FeGa4Al in I4/mcm, Ge substituting for Al, 1 in 4 by TASK => average DOS within approximately ±0.4 eV of the Fermi level 0.368 states/eV per atom, spin polarization around the Fermi energy -46.15 %, total spin magnetic moment of the cell 5.769 μB, maximum spin magnetic moment on a single atom 1.892 μB
monoclinic ZnCN₂ in C2, point defect Se_N, 1 in every 16 substituted by RS-DDH => theoretical largest E_g near the Fermi energy 3.198 eV, theoretical occupied-unoccupied gap 3.198 eV, total spin magnetic moment of the cell 1 μB, maximum spin magnetic moment on a single atom 0.162 μB [lab value: undoped ZnCN2 (I-42d): band gap 4.32 eV (indirect gap)]
monoclinic Co₃Ni₂O₈ in C2/m, point defect Va_Ni⁰, 26-site supercell by DFT-r2SCAN (remark: doubtful) => average outward displacement of the defect's nearest neighbors 0.087 Å, maximum change in position of a host atom 0.142 Å
tetragonal Hf₂Co₂In in P4/mbm by DFT-HSE06 => theoretical VBM–CBM gap 0.0 eV
Rh2NiSn in Fm-3m by PBEsol+DMFT => largest long-lived d-shell local moment in the paramagnetic state 0.771 μB, maximum equal-time d-shell moment 1.155 μB
tetragonal LaPtBN in P4/nmm, point defect Zr_La, 1 in every 8 substituted by TM => average DOS within approximately ±0.4 eV of the Fermi level 0.317 states/eV per atom
tetragonal GaAl₄P₂As₃ in I-4m2, point defect Va_As⁰ (site 2 of 2), 50-site supercell by DFT-r2SCAN => total spin magnetic moment of the cell 1 μB, maximum spin magnetic moment on a single atom 0.069 μB
(11-20) CuPt-ordered InGaSb₂ surface in R3m, slab thickness = 6.7 Å by DFT-r2SCAN => average nearest-neighbor distance ⟨d_NN⟩ 2.701 Å, z_max − z_min of the slab's atomic positions 5.186 Å, minimum nearest-neighbour distance 2.642 Å
(10-10) hexagonal Mg₃Pd₂Ag₃ surface in P-62m, slab thickness = 18.8 Å by mBEEF => theoretical VBM–CBM gap 0.0 eV
Ta5Nb3C8 in R-3m, O substituting for C (site 1 of 4), 4.17% O by MS0 => average DOS within approximately ±0.4 eV of the Fermi level 0.314 states/eV per atom
monoclinic In₂Ga₃P₂Sb₃ in Cm, point defect Sn_In (next to 2 P and 2 Sb), 1 in every 6 substituted by DFT-PBEsol (remark: doubtful) => substitutional energy 0.5 eV
monoclinic BaN₆ in P2₁/m, point defect Ge_N (site 5 of 6), 1 in every 48 substituted by r²SCAN+rVV10 (remark: doubtful: this method may have relaxed the cell to another structure than the given one) => substitutional energy 4.0 eV
Y2PtAl in P4/mmm, (110) surface, 10.0 Å film by DFT-r2SCAN => E_vac − E_F 3.5 eV
CaLaS2 in P4/mmm, (110) surface, 11.5 Å film by r²SCAN+SOC => surface energy per unit area 0.6 J m⁻²
orthorhombic PdCu₂Ag₆ in Immm by optB86b-vdW => average DOS within approximately ±0.4 eV of the Fermi level 0.272 states/eV per atom
hexagonal Mg₃BN₃ in P6₃/m by DFT-PBEsol => volume per atom 10 Å³ per atom [lab value: Mg3BN3 (P63/mmc): volume 12.46 Å³/atom (diffraction)]